| Compound | Symmetry | Case | Method | Remark | Static permittivity | experiment |
|---|---|---|---|---|---|---|
| GaAlPAs | P3m1 | - | PBEsol | doubtful | 12.5 | - |
| ThGeO4 | I41/amd | -2% uniaxial strain along [100] | PBEsol | - | 14.1 | - |
| AlBN2 | P-4m2 | -1.2% biaxial strain in the (001) plane | LDA | - | 9.6 | - |
| S | P3221 | at 4.5 GPa | PBE+D3(BJ) | - | 11.0 | S (Fddd) at ambient pressure: static permittivity 4 (low frequency) |
| RbAu | Pm-3m, cubic | +2.25% biaxial strain in the (001) plane, other dimensions held | PBE | - | 10.7 | - |
| ZnTe | F-43m | - | PBE | doubtful | 12.1 | static permittivity 10.1 |
| CsRbCl2 | P-3m1, trigonal | - | PBEsol | - | 5.8 | - |
| InAlP2 | P3m1 | +2% biaxial strain in the (11-20) plane, other dimensions held | PBEsol | doubtful | 12.3 | - |
| LiCl | P63mc | - | PBEsol | - | 4.6 | LiCl (Fm-3m): static permittivity 11.95 |
| SnO | Pmn21, orthorhombic | +3.6% shear strain between [001] and [100] | PBE+D3(BJ) | - | 15.1 | unstrained SnO (tP4, P4/nmm): static permittivity 9.72 |
| HfGeO4 | Cmmm, orthorhombic | -2.4% biaxial strain in the (010) plane, other dimensions held | PBEsol | - | 20.2 | - |
| 2H-CuGaO2 | P63/mmc | +2% biaxial strain in the (0001) plane | PBE | - | 11.0 | - |
| MgZnO2 | R3m, rhombohedral | -4.5% biaxial strain in the (0001) plane | PBE | - | 7.2 | - |
| layered α-LiAlO2 | - | +2.4% biaxial strain in the (0001) plane, other dimensions held | PBEsol | - | 13.3 | - |
| Ba2ZnMoO6 | Fm-3m, cubic | at 8 GPa | PBE | doubtful | 29.0 | - |
| LiAgCl2 | P3m1, trigonal | - | PBE | - | 5.9 | - |
| CsCl-type RbCl | - | +3.6% uniaxial strain along [110] | PBE | - | 10.6 | unstrained RbCl (NaCl type, Fm-3m): static permittivity 5.2 |
| BaO | Fm-3m, cubic | on the lattice of SrO | PBEsol | doubtful | 32.9 | unstrained BaO (rocksalt, Fm-3m): static permittivity 34 |
| SnC | P63mc | - | PBEsol | doubtful | 13.9 | - |
| 2H-SiC | P63mc, hexagonal | +3% biaxial strain in the (0001) plane, other dimensions held | PBE | - | 10.9 | unstrained SiC (4H, P63mc): static permittivity 10.1 |
| CaCdSi2O6 | C2/c, monoclinic | on the lattice of CaZnSi2O6 | r²SCAN | - | 7.9 | - |
| Cu2InGaO4 | P-3m1 | - | PBEsol | doubtful | 10.1 | - |
| CsMgF3 | Pm-3m | +0.8% biaxial strain in the (001) plane | PBEsol | - | 7.5 | - |
| A-La2O3 | - | -1% biaxial strain in the (0001) plane | PBEsol | - | 25.6 | unstrained La2O3 (P-3m1): static permittivity 30 (approximate) |
| antifluorite Na2Se | Fm-3m, cubic | +2% uniaxial strain along [001] | PBE | - | 7.5 | - |
| Mg2SnSiN4 | I-4 | +0.8% uniaxial strain along [001] | PBE | - | 9.7 | - |
| cubic CaF2 | - | - | PBEsol | - | 7.8 | static permittivity 6.8 (at 300 K, by the method of substitution, on single crystals) |
| LaScO3 | P3m1 | - | PBEsol | - | 23.7 | LaScO3 (Pnma): static permittivity 30 (298 K) |
| Ba2CaMoO6 | Fm-3m, cubic | +1.5% biaxial strain in the (001) plane | PBE | - | 83.7 | - |
| Cd3Be3S5Se | P3m1, trigonal | - | PBEsol | - | 9.3 | - |
| wurtzite AlAs | P63mc | +3% biaxial strain in the (0001) plane, other dimensions held | PBEsol | doubtful | 12.2 | unstrained AlAs (zincblende, F-43m): static permittivity 10.1 (298 K) |
| CsLuC2O6 | C2/c, monoclinic | at 10 GPa | PBEsol | - | 7.7 | - |